Crystal & Symmetry & Case & measured & Functional & Remark & Result \\
\hline
Ge3Si2 & R-3m & -2.4% biaxial strain in the (0001) plane & - & Tersoff (force field) & - & volume 20.7 Å³/atom \\
fluorite-type CrH$_{2}$ & - & - & - & r²SCAN & not the ground state; doubtful & volume 6.8 Å³/atom \\
TiVC2 & Fd-3m & - & - & PBEsol & doubtful: it includes the strain energy of another functional's geometry & total-energy difference E − E(ordered R$\bar{3}$m) -0.063 meV per atom \\
Bi$_{2}$Sb$_{2}$Te$_{3}$Se$_{3}$ & - & ultrathin sheet & - & r2SCAN+D3(BJ) & - & theoretical minimum direct energy gap 0.956 eV \\
ScIn$_{3}$B$_{3}$ & R3m & +4.5% biaxial strain in the (0001) plane, other dimensions held & - & revPBE & - & DOS within ~0.2 eV of E$_{F}$ 0.410 states/eV per atom \\
LiNbO3 & P4mm & - & LiNbO3 (R3c): band gap = 4.0 eV (approximate) & HSE06 & - & theoretical E$_{g}$ 3.24 eV \\
SbTaP2I2 & P-6m2, hexagonal & pressure: 2 GPa & - & LDA & - & theoretical E$_{g}$ 0.00 eV \\
MgCd$_{2}$ZnTe$_{4}$ & Cm & -2% biaxial strain in the (001) plane & - & PBE & - & maximum first-shell Cd–neighbour separation r$_{max}$ 2.838 Å; strain along the (001) plane normal 2.107 % \\
MnZn$_{2}$O$_{3}$ & Cm & - & - & PBEsol & - & enthalpy of formation -1.42 eV/atom \\
Ba$_{2}$FeNbO$_{6}$ & Amm2 & - & - & CHGNet 0.3.0 (machine-learned potential) & - & softest optical mode frequency at q = 0 (negative if unstable) 73.20 cm^-1 \\
hexagonal close-packed Ti & - & - & - & PBE & - & DOS within ~0.2 eV of E$_{F}$ 1.097 states/eV per atom; Fermi velocity averaged over the Fermi surface 2.726 10⁵ m/s \\
antifluorite Mg$_{2}$C & - & - & - & PBEsol & - & static dielectric constant κ 16.9 \\
AuInCr4Te8 & F-43m & - & - & HSEsol & - & net magnetization 0.85 μB/atom \\
Li$_{7}$NbO$_{6}$ & R3 & - & - & PBEsol & - & theoretical minimum direct energy gap 4.053 eV \\
SiO$_{2}$ & C2/c & -2.25% uniaxial strain along [100] & SiO2 (amorphous): electron mass = 0.5 m_e (film, tunnelling effective mass, thermally grown thin oxide, Fowler-Nordheim tunnelling) & GLLB-SC & - & m$_{e}$* 0.58 m₀ \\
Cd3SeTe2 & Immm & - & - & PBEsol & - & volume 25.5 Å³/atom \\
ScTiInC & P-6m2 & - & - & PBEsol & - & DOS within ~0.2 eV of E$_{F}$ 0.615 states/eV per atom \\
Sr2MgSn2O7 & P-421m & - & - & SevenNet-0 (machine-learned potential) & - & enthalpy of formation -2.20 eV/atom \\
HgZnSSe & R3m & +3% biaxial strain in the (0001) plane & - & PBE & - & volume 26.1 Å³/atom \\
CuAu-ordered Al$_{0.5}$In$_{0.5}$As & - & -1.2% biaxial strain in the (001) plane & - & PBEsol & - & theoretical E$_{g}$ 0.66 eV \\
Sn2Ge2SSe3 & Pm & - & - & r2SCAN+rVV10 & - & shortest center-to-vertex distance in the Sn coordination polyhedron 2.603 Å; maximum first-shell Sn–neighbour separation r$_{max}$ 2.756 Å \\
WMoGe2Si2 & P4mm & - & - & PET-MAD-S 1.6 (machine-learned potential) & - & Hill-averaged shear modulus G$_{H}$ 156.1 GPa; Young's modulus (Voigt–Reuss–Hill average) 364.5 GPa; c$_{11}$ 346.2 GPa; c$_{12}$ 103.8 GPa; c$_{13}$ 83.80 GPa; c$_{33}$ 411.4 GPa \\
Ta$_{2}$VNbO$_{10}$ & Amm2 & at 20 GPa & - & AM05 & - & theoretical minimum direct energy gap 1.836 eV \\
TiNbVN$_{3}$ & Imm2 & -1.5% uniaxial strain along [100] & - & PBE & - & net magnetization 0.10 μB/atom \\
spinel HgCr$_{2}$S$_{4}$ & - & -3% uniaxial strain along [001] & unstrained HgCr2S4 (spinel, Fd-3m): saturation moment per atom = 0.757 μB (4 K) & r2SCAN+rVV10 & - & net magnetization 0.86 μB/atom \\
rorisite (CaFCl) & P4/nmm & - & a = 3.9 Å (PbFCl type) & PBEsol & - & lattice parameter a 3.851 Å; lattice constant c 6.751 Å; density 3.135 g cm⁻³; average nearest-neighbor distance 2.536 Å; shortest center-to-vertex distance in the Ca coordination polyhedron 2.337 Å; maximum first-shell Ca–neighbour separation r$_{max}$ 2.337 Å \\
ZrHfPtSe$_{6}$ & R3 & - & - & PBE & - & theoretical minimum direct energy gap 0.955 eV \\
Pd$_{3}$Ag$_{3}$Sn$_{2}$ & Pmm2 & -0.8% biaxial strain in the (100) plane & - & PBEsol & - & DOS within ~0.2 eV of E$_{F}$ 0.397 states/eV per atom; energy relative to the unstrained structure 1.171 meV per atom; average in-plane normal stress (+ tensile, − compressive) -1.509 GPa \\
ordered Ge$_{0.5}$Sn$_{0.5}$O$_{2}$ & Cmmm & -3% uniaxial strain along [010] & - & SevenNet-l3i5 (machine-learned potential) & - & energy relative to the unstrained structure 11.94 meV per atom; σ (uniaxial, tension positive) -11.89 GPa \\
TiSnSe$_{4}$ & - & ultrathin sheet, +1.5% biaxial strain in its plane & - & PBEsol & - & vacuum work function 5.78 eV \\
C40 CrSi$_{2}$ & - & -1.2% uniaxial strain along [0001] & unstrained CrSi2 (P6422): volume = 12.02 Å³/atom (diffraction) & PBEsol & - & volume 11.5 Å³/atom \\
Ba$_{3}$Ti$_{2}$SnO$_{9}$ & Cmmm & -1.2% uniaxial strain along [100] & - & SevenNet-0 (machine-learned potential) & - & energy relative to the unstrained structure 1.501 meV per atom; σ (uniaxial, tension positive) -2.941 GPa \\